With GGA-PBEsol, we obtain for a neutral barium interstitial in Ba4SrAu2O8 in #139 (30-atom cell) (remark: doubtful: the moment doesn't fit the electron count, so bands are partly filled on this k-mesh) a computed widest gap near the Fermi level of 1.012 eV and a computed gap between filled and empty levels of 0.000 eV.
Calculations on a neutral rubidium antisite on the calcium site in Rb2CaMgSb2 in #115 (24-atom cell) with HSE yield a computed widest gap near the Fermi level of 1.099 eV, a computed gap between filled and empty levels of 0.000 eV, a net spin moment of the cell of 1 μB and a largest spin moment on one atom of 0.154 μB.
With DFT-LDA, we obtain for a neutral gallium antisite on the scandium site (site 1 of 3) in Mg2Sc3GaO8 in #8 (28-atom cell) a computed widest gap near the Fermi level of 2.578 eV and a computed gap between filled and empty levels of 2.578 eV.
Calculations on a manganese-for-mercury substitution in stannite Cu2HgSiTe4 (1 in 4) with HSE yield a computed widest gap near the Fermi level of 0.836 eV, a computed gap between filled and empty levels of 0.836 eV, a net spin moment of the cell of 5 μB and a largest spin moment on one atom of 4.645 μB.
With HSE, we obtain for Au substituting for Mg in Mg6SiO8 in Fm-3m (1 in 12) (remark: doubtful: the run may have ended in a false, metastable or unconverged electronic or spin state) a computed widest gap near the Fermi level of 2.225 eV, a computed gap between filled and empty levels of 0.000 eV, a net spin moment of the cell of 0.000 μB and a largest spin moment on one atom of 0.000 μB.
With HSE, we obtain for a zinc-for-aluminum substitution in In2Al2As3Sb in #38 (8.33% Zn) a computed widest gap near the Fermi level of 0.453 eV and a computed gap between filled and empty levels of 0.000 eV.
Calculations on Ga6Al2N5P3 in #6 with DD-RSH-CAM yield a computed widest gap near the Fermi level of 1.088 eV and a computed gap between filled and empty levels of 1.088 eV.
With GGA-PBEsol, we obtain for GeS2 in #43 a computed widest gap near the Fermi level of 2.360 eV and a computed gap between filled and empty levels of 2.360 eV. Experimentally, GeS2 (phase not stated) has a band gap of 3.4 eV.
With GGA-PBEsol, we obtain for 4H-SiC in #186 a computed widest gap near the Fermi level of 2.117 eV and a computed gap between filled and empty levels of 2.117 eV. Measurements on it find a band gap of 3.26 eV (4H, indirect).
Calculations on In6Al2P5Sb3 in #6 with PBEsol0 yield a computed widest gap near the Fermi level of 0.922 eV and a computed gap between filled and empty levels of 0.922 eV.
Calculations on a lead-for-nickel substitution in NiTa2O6 in #136 (1 in 4) with r²SCAN yield a computed widest gap near the Fermi level of 1.065 eV and a computed gap between filled and empty levels of 1.065 eV.
Calculations on K substituting for Cs in CsRbZn2P2 in P-3m1 (1 in 4) with DD-r2SCANH yield a computed widest gap near the Fermi level of 1.369 eV and a computed gap between filled and empty levels of 1.369 eV.
Calculations on a neutral nitrogen vacancy (site 4 of 4) in Sc6AlN7 in #12 (42-atom cell) with HSE yield a computed widest gap near the Fermi level of 0.869 eV and a computed gap between filled and empty levels of 0.000 eV.
Calculations on Al substituting for Cd (next to 3 S and 1 Se) in Cd6S4SeTe in R3 (1 in 12) with HSE yield a computed widest gap near the Fermi level of 1.312 eV and a computed gap between filled and empty levels of 0.000 eV.
With PBEsol+SOC, we obtain for CsNiC2N2Cl in #139 a computed widest gap near the Fermi level of 0.728 eV and a computed gap between filled and empty levels of 0.728 eV.
With PBE0, we obtain for a ruthenium-for-sulfur substitution in GaS in #166 (1 in 14) (remark: doubtful) a computed widest gap near the Fermi level of 1.899 eV. As measured, GaS (3-layer polytype, R-3m) has a band gap of 2.55 eV (film, room-temperature photoluminescence).
With HSE, we obtain for a cobalt-for-nickel substitution in inverse spinel NiFe2O4 in #74 (1 in 4) (remark: doubtful) a computed widest gap near the Fermi level of 1.234 eV, a computed gap between filled and empty levels of 0.000 eV, a net spin moment of the cell of 35 μB and a largest spin moment on one atom of 4.161 μB.
With HSE, we obtain for Se substituting for O (next to 2 Si) in K2NiF4-type Ca2SiO4 in I4/mmm (2.78% Se) a computed widest gap near the Fermi level of 5.182 eV and a computed gap between filled and empty levels of 5.182 eV.
With B3PW91, we obtain for a neutral scandium antisite on the gallium site in Sc2Ga2GeO8 in #12 (26-atom cell) a computed widest gap near the Fermi level of 5.266 eV and a computed gap between filled and empty levels of 5.266 eV.
Calculations on a palladium-for-magnesium substitution in antifluorite Mg2C (3.85% Pd) with HSE (remark: doubtful: this method may have relaxed the cell to another structure than the given one) yield a computed widest gap near the Fermi level of 0.725 eV and a computed gap between filled and empty levels of 0.548 eV.
Calculations on a gallium-for-arsenic substitution (site 1 of 2) in monoclinic As2Se3 in #14 (1 in 16) with r2SCAN+rVV10 yield a computed widest gap near the Fermi level of 1.387 eV and a computed gap between filled and empty levels of 1.387 eV. Experiment gives undoped As2Se3 (monoclinic, P21/c) an optical gap of 2.0 eV (single crystal, 10 K, direct-transition fit to absorption edge).
Calculations on a phosphorus-for-sulfur substitution in Cu2ZnSnSSe3 in #1 (1 in 4) with HSE yield a computed widest gap near the Fermi level of 0.670 eV and a computed gap between filled and empty levels of 0.000 eV. Experimentally, Cu2ZnSn(S0.25Se0.75)4 (alloy, kesterite, I-4) has an optical gap of 1.1 eV (film, solar cell absorber, S/(S+Se) ratio by EDS, external quantum efficiency).
With SCAN, we obtain for karrooite (MgTi2O5) in #63 a computed widest gap near the Fermi level of 3.283 eV and a computed gap between filled and empty levels of 3.283 eV. When it is measured, the band gap is 3.6 eV (298 K).
Calculations on a neutral oxygen vacancy (site 5 of 8) in TiGeO4 in #8 (36-atom cell) with r²SCAN yield a computed widest gap near the Fermi level of 1.959 eV and a computed gap between filled and empty levels of 1.959 eV.
Calculations on a cobalt-for-vanadium substitution in VSe in #63 (1 in 16) with HSE (remark: doubtful) yield a computed widest gap near the Fermi level of 1.851 eV.
With HSE06+D3(BJ), we obtain for a germanium-for-boron substitution (site 2 of 2) in BS2 in #14 (1 in 8) (remark: doubtful: a hybrid seldom loses a moment, so this one has probably kept a false state from its start) a computed widest gap near the Fermi level of 2.216 eV, a computed gap between filled and empty levels of 0.000 eV, a net spin moment of the cell of 0.000 μB and a largest spin moment on one atom of 0.000 μB.
With DFT-LDA, we obtain for a neutral magnesium vacancy (site 1 of 2) in Mg2Cd2Zn3O7 in #160 (42-atom cell) (remark: doubtful: the moment doesn't fit the electron count, so bands are partly filled on this k-mesh) a computed widest gap near the Fermi level of 0.487 eV and a computed gap between filled and empty levels of 0.000 eV.
With HSE, we obtain for AgZn2InS4 in #121 a computed widest gap near the Fermi level of 2.183 eV and a computed gap between filled and empty levels of 2.183 eV. As measured, Ag0.5In0.5ZnS2 (alloy) has an optical gap of 1.95 eV (solid solution of ZnS and AgInS2).
Calculations on a neutral aluminum antisite on the gallium site (site 2 of 2) in Ga3AlN2P2 in #38 (32-atom cell) with HSE yield a computed widest gap near the Fermi level of 0.387 eV and a computed gap between filled and empty levels of 0.387 eV.
Calculations on CsAgC2 in #131 with r2SCAN+rVV10 yield a computed widest gap near the Fermi level of 2.568 eV and a computed gap between filled and empty levels of 2.568 eV.
Calculations on a magnesium-for-silicon substitution (site 2 of 2) in SiO2 in #19 (1 in 16) with DD-RSH-CAM yield a computed widest gap near the Fermi level of 4.703 eV, a computed gap between filled and empty levels of 3.958 eV, a net spin moment of the cell of 2 μB and a largest spin moment on one atom of 0.734 μB. As measured, undoped SiO2 (phase not stated) has a band gap of 9.0 eV (300 K).
Calculations on Al4CO4 in #36 with AM05 yield a computed widest gap near the Fermi level of 3.979 eV and a computed gap between filled and empty levels of 3.979 eV.